Calculated properties

Q: What does r2SCANh give for Ga2InN3 (space group P63mc)?
A: The theoretical largest spacing between adjacent energy levels near the Fermi level is 1.647 eV and the theoretical occupied-unoccupied gap is 1.647 eV.

Task: estimate the PBEsol result for zinc-blende HfC (space group F-43m).
Answer: volume per atom 15.6 Å³ per atom

Task: estimate the PW91 result for W4Ti(001) surface (space group C2/m) (8.2 Å slab).
Answer: density of states N(E) averaged over approximately EF ± 0.2 eV 0.973 states/eV per atom

Task: estimate the PBEsol result for RbCs3Br2I2 (space group R-3m).
Answer: unit cell dimension a 5.161 angstrom and cell parameter along the c axis 51.07 angstrom

Task: estimate the PBE result for a sheet of NbSSe.
Answer: density of states N(E) averaged over approximately EF ± 0.4 eV 0.567 states/eV per atom

Q: What does rev-vdW-DF2 give for a two-dimensional (2D) nanosheet of PbBrI (space group P3m1) (4L) (remark: doubtful)?
A: The ionization potential (IP) is 6.98 eV.

Q: What does LDA give for β-NaFeO2-type GaLiS2(010) surface (11.8 Å slab)?
A: The theoretical direct band gap is 2.777 eV.
When bulk GaLiS2 (Pna21) is measured, the band gap is 3.93 eV (300 K, optical absorption).

Task: estimate the PBE result for monoclinic Y2O3(100) surface (11.3 Å slab).
Answer: theoretical electronic band gap 3.71 eV
Measurements on bulk Y2O3 (Ia-3) find a band gap of 5.7 eV.

Task: estimate the PBEsol result for In substituting for Ge in Mg2GeSiN4 (space group Pc) (1 in 4).
Answer: unit cell dimension a 5.134 angstrom, lattice parameter b 5.461 angstrom, cell parameter along the c axis 8.326 angstrom, average distance from the dopant site to its 4 nearest neighbors 2.101 angstrom and volumetric strain based on volume per atom 2.759 %

Q: What does r2SCAN give for Hg5CdS6 (space group P31m)?
A: The calculated density is 6.974 g/cm3, the average nearest-neighbour interatomic distance is 2.556 angstrom, the unit cell dimension a is 7.255 angstrom, the cell parameter along the c axis is 6.830 angstrom, the avg. distance from Cd to its 4 NNs is 2.547 angstrom and the avg. distance from Hg to its 4 NNs is 2.567 angstrom.

Task: estimate the PBEsol result for the (0001) surface of 4H-Ag (space group P63/mmc) (12.1 Å film) (remark: doubtful: it includes the strain energy of another functional's geometry).
Answer: surface energy γ 0.98 J m-2
Experiment gives Ag (Fm-3m) a mean surface energy of 1.14 J/m².

Q: What does r2SCAN give for a neutral vacant Ge site in CoMgGeO4 (space group Imma) (relative to the pure elements, supercell of 28 atoms) (remark: doubtful: it includes the strain energy of another functional's geometry)?
A: The ΔEf is 5.52 eV.

Task: estimate the r2SCAN+D3(BJ) result for BSb (space group F-43m).
Answer: bulk modulus 107 GPa

Task: estimate the rev-vdW-DF2 result for a two-dimensional (2D) nanosheet of Sn2GeSe6 (space group P-31m) (2L).
Answer: theoretical direct band gap 0.538 eV

Q: What does PBE give for MgAlPO5 (space group P21/c)?
A: The theoretical electronic band gap is 5.10 eV.

Task: estimate the PBE result for a neutral vacant Ti site in O3-TiNaO2 (28-site supercell) (remark: doubtful).
Answer: net μ_spin per cell 2.985 μ_B

Q: What does SCAN give for a two-dimensional (2D) nanosheet of AlN (space group P-6m2) (3L)?
A: The CBM depth below vacuum is 2.41 eV.
Experimentally, AlN (wurtzite, P63mc) has an electron affinity of 1.9 eV (298 K).

Task: estimate the r2SCAN result for Ag2Cr3Se5STe (space group P31m) (remark: doubtful: it includes the strain energy of another functional's geometry).
Answer: mixing enthalpy with respect to P-62m Ag2Cr3S6Te and P-62m Ag2Cr3Se6Te 19.63 meV atom⁻¹

Q: What does PBEsol give for SnAlLi2Sr2 (space group P63mc)?
A: The E_form is -0.32 eV per atom.

Q: What does PBEsol give for Mg6SbAs3 (space group R-3m)?
A: The volume per atom is 24.6 Å³ per atom.

Task: estimate the PBEsol result for CrGaS2Br2 (space group Pmm2).
Answer: maximum site-projected spin moment 2.699 μ_B

Task: estimate the r2SCAN+D3(BJ)-ATM result for SnRb2Br3Cl3 (space group Fmm2).
Answer: orientationally averaged electronic relative permittivity εr,∞ 3.035 and static refractive index n(0) averaged over directions 1.742

Task: estimate the PBE+D3 result for AlGaInLuO6 (space group Cm).
Answer: hole effective mass mh* harmonically averaged over directions 2.259 m_e

Q: What does PW91 give for a neutral S interstitial in InPS4 (space group I-4) (relative to the pure elements, supercell of 30 atoms) (remark: doubtful: it includes the strain energy of another functional's geometry)?
A: The ΔEf is 0.99 eV.

Q: What does PBEsol give for neutral antisite Se on the Sn sublattice in stannite-type SnHgCu2Se4 (relative to the pure elements, supercell of 32 atoms) (remark: doubtful)?
A: The ΔEf is 1.97 eV.

Task: estimate the PBE result for trigonal Te(0001) surface (4.0 Å slab).
Answer: surface energy γ 0.39 J m-2

Q: What does PBEsol give for BPC2(110) surface (space group P2221) (14.3 Å slab)?
A: The CBM depth below vacuum is 4.68 eV.

Task: estimate the PW91 result for CrTiH (space group Amm2).
Answer: theoretical electronic band gap 0.00 eV

Task: estimate the PW91 result for neutral antisite Al on the Ga sublattice (next to 3 As and 1 P) in Ga2Al3P3As2 (space group Cm) (30-site supercell) (remark: doubtful).
Answer: theoretical largest spacing between adjacent energy levels near the Fermi level 1.324 eV

Task: estimate the PBEsol result for MgSiO3(11-20) surface (space group R3c) (9.8 Å slab) (remark: doubtful: it includes the strain energy of another functional's geometry).
Answer: surface energy γ 1.62 J m-2

Q: What does MACE-MPA-0 (machine-learned potential) give for the (110) surface of MnFePdSi (space group F-43m) (4.1 Å film)?
A: The surface energy γ is 1.32 J m-2.

Q: What does r2SCAN give for Cd2SeTe (space group Pmn21)?
A: The volume per atom is 32.0 Å³ per atom.